Calculated properties

Within GGA-PBEsol, Li3N (space group P6/mmm) (+3% biaxial strain in the (10-10) plane, other dimensions held) (remark: without LO-TO splitting) is found to have a highest Γ-point phonon frequency of 609 cm-1.
Within PET-OMat-S (machine-learned potential), C₂SiZr (space group P6₃mc, #186) (remark: without LO-TO splitting) is found to have a highest Γ-point phonon frequency of 809 cm-1.
Within GGA-PBEsol, beta-Mg₂Si (remark: without LO-TO splitting) is found to have a highest Γ-point phonon frequency of 282 cm-1. Experimentally, it has a highest zone-centre phonon of 266.9 cm⁻¹ (300 K, infrared-active TO mode).
Within PET-MAD-S 1.6 (machine-learned potential), GeSc2Te4 (space group I-4m2) (remark: without LO-TO splitting) is found to have a highest Γ-point phonon frequency of 219 cm-1.